First-principles data

Compound & Symmetry & Case & experiment & Method & Remark & Result \\
\hline
Zr$_2$Sn$_3$S$_4$Se$_6$ & P3m1, no. 156 & - & - & rVV10 & without LO-TO splitting & highest Γ-point phonon frequency 303 cm⁻¹ \\
Na$_3$Au$_3$H$_4$F$_2$ & Cm, no. 8 & - & - & PBEsol & - & volume 14.8 Å³/atom \\
VB$_3$ & C2/m, no. 12 & - & - & PET-OMat-S (machine-learned potential) & - & volume 7.8 Å³/atom \\
TaPtCu & P$\bar{6}$m2, no. 187 & - & - & r2SCAN+rVV10 & - & ΔH$_f$ -0.41 eV atom⁻¹ \\
LiTiPdTl & F$\bar{4}$3m, no. 216 & - & - & SCAN & - & CBM effective mass 1.75 m_e \\
Sc3AlPb & Pm-3m & - & - & LDA & - & wavenumber of the lowest-lying optical phonon at the Brillouin zone centre (negative if imaginary) 17.05 cm⁻¹ \\
KLiSn$_2$Br$_6$ & R3, no. 146 & - & - & r2SCAN+D3(BJ)-ATM & - & volume 33.4 Å³/atom \\
potassium fluoroselenite & P2$_1$/m, no. 11 & ε = +1.6% along [100], all other strain components zero & - & MACE-MPA-0 (machine-learned potential) & - & wavenumber of the lowest-lying optical phonon at the Brillouin zone centre (negative if imaginary) 37.97 cm⁻¹ \\
Fe$_6$BSi$_2$ & P$\bar{6}$2m, no. 189 & - & - & LDA & - & magnetic moment 1.28 μB per atom \\
W$_2$VSi$_2$Ge & Cmmm, no. 65 & - & - & RPA@r2SCAN & - & ΔH$_f$ 0.18 eV atom⁻¹ \\
CdPb$_3$Se$_3$Te & R3m, no. 160 & - & - & LDA & - & Debye characteristic temperature from elastic data 121.6 K \\
Mg$_2$CdZnSe$_4$ & I$\bar{4}$2m, no. 121 & constrained to the Mg$_2$CdZnS$_4$ lattice & - & r²SCAN & - & mean nearest-neighbor separation 2.399 angstrom; average nearest-neighbor distance at the 4-coordinate Se site 2.446 angstrom \\
Ti$_7$MnGe$_4$ & C2/m, no. 12 & +0.8% isotropic strain within the (001) plane & - & r²SCAN & - & volume 15.7 Å³/atom \\
Zr2CrN & P-3m1 & - & - & r²SCAN & - & electronic DOS in a window of about ±0.4 eV centered on the Fermi energy 0.616 states/eV per atom; polycrystalline shear modulus in the Voigt-Reuss-Hill approximation 81.79 GPa; isotropic Young's modulus in the Voigt–Reuss–Hill (VRH) scheme 195.6 GPa; elastic stiffness constant C$_{11}$ 254.0 GPa; elastic stiffness constant C$_{12}$ 71.68 GPa; elastic stiffness constant C$_{13}$ 35.87 GPa \\
MoRh$_6$Al & P4/mmm, no. 123 & - & - & HSE06 & - & electronic DOS in a window of about ±0.2 eV centered on the Fermi energy 0.386 states/eV per atom \\
Fr2NbOF5 & I4mm & -1.5% uniaxial strain along [100] & - & r²SCAN & - & strain energy per atom 0.214 meV/atom; uniaxial tensile stress (negative in compression) -0.203 GPa \\
tetragonal yttrium dicarbide & - & under uniaxial strain of -1% in the [110] direction & unstrained YC2 (I4/mmm): volume 13.95 Å³/atom (diffraction) & HISS & - & volume 13.7 Å³/atom \\
NiAs-type IrSn & P63/mmc & +1.5% biaxial strain in the (11-20) plane & - & optB88-vdW & - & wavenumber of the lowest-lying optical phonon at the Brillouin zone centre (negative if imaginary) 90.00 cm⁻¹ \\
Ba2AuCu & Fm-3m & - & - & SevenNet-l3i5 (machine-learned potential) & - & B$_0$ 24 GPa \\
V$_3$Zn & Cmmm, no. 65 & - & - & PBEsol & - & volume 13.0 Å³/atom \\
Pb$_4$ZnSSe$_4$ & R3m, no. 160 & - & - & PBEsol & - & calculated lowest direct bandgap 1.109 eV \\
TiV$_2$RuN$_2$ & Imm2, no. 44 & - & - & PBEsol & doubtful & electron-phonon coupling parameter 0.341; 300 K electron mean free path 3.037 nm \\
CaNi$_4$S$_6$O$_2$ & R$\bar{3}$m, no. 166 & - & - & PBEsol & - & elastic stiffness constant C$_{13}$ 31.73 GPa; elastic stiffness constant C$_{33}$ 61.90 GPa; elastic stiffness constant C$_{44}$ 11.13 GPa; ω$_{max}$(Γ) of the simulation cell 453.7 cm⁻¹; maximum local spin moment 0.156 μB; polycrystalline Poisson's ratio ν (Hill average) 0.323 \\
MgSc$_2$SeS$_2$Te & P1, no. 1 & - & - & r²SCAN & - & wavenumber of the lowest-lying optical phonon at the Brillouin zone centre (negative if imaginary) 59.15 cm⁻¹; average electronic part of the relative permittivity 4.993; long-wavelength refractive index n$_∞$ averaged over polarisation directions 2.235 \\
Ti$_2$NbAl$_3$ & Cmmm, no. 65 & - & - & r²SCAN & - & room-temperature resistivity 20.0 μΩ·cm \\
CsRbZn$_2$As$_2$ & P$\bar{3}$m1, no. 164 & - & - & PET-OMat-S (machine-learned potential) & - & volume 30.8 Å³/atom \\
Nb$_2$TiMo & Fm$\bar{3}$m, no. 225 & - & - & optB86b-vdW & - & volume 16.7 Å³/atom \\
Ta$_4$W$_3$Al & Pmmm, no. 47 & - & - & optB86b-vdW & - & electronic DOS in a window of about ±0.2 eV centered on the Fermi energy 0.536 states/eV per atom \\
MgTl$_2$SnS$_4$ & I$\bar{4}$2m, no. 121 & - & - & PBEsol & - & B$_0$ 32 GPa \\
NaAg2BiBrCl5 & P1 & - & - & HSE06 & - & calculated E$_{gap}$ 3.93 eV \\
CoGa$_2$Se$_4$ & I$\bar{4}$2m, no. 121 & +1.5% biaxial strain parallel to (001), zero out-of-plane strain & - & HISS & - & maximum local spin moment 2.652 μB; strain energy per atom 3.852 meV/atom; ⟨σ$_∥$⟩ (tension positive) 1.670 GPa \\
Ga4BAs4Sb & R3m & - & - & SevenNet-0 (machine-learned potential) & - & ΔH$_f$ -0.10 eV atom⁻¹ \\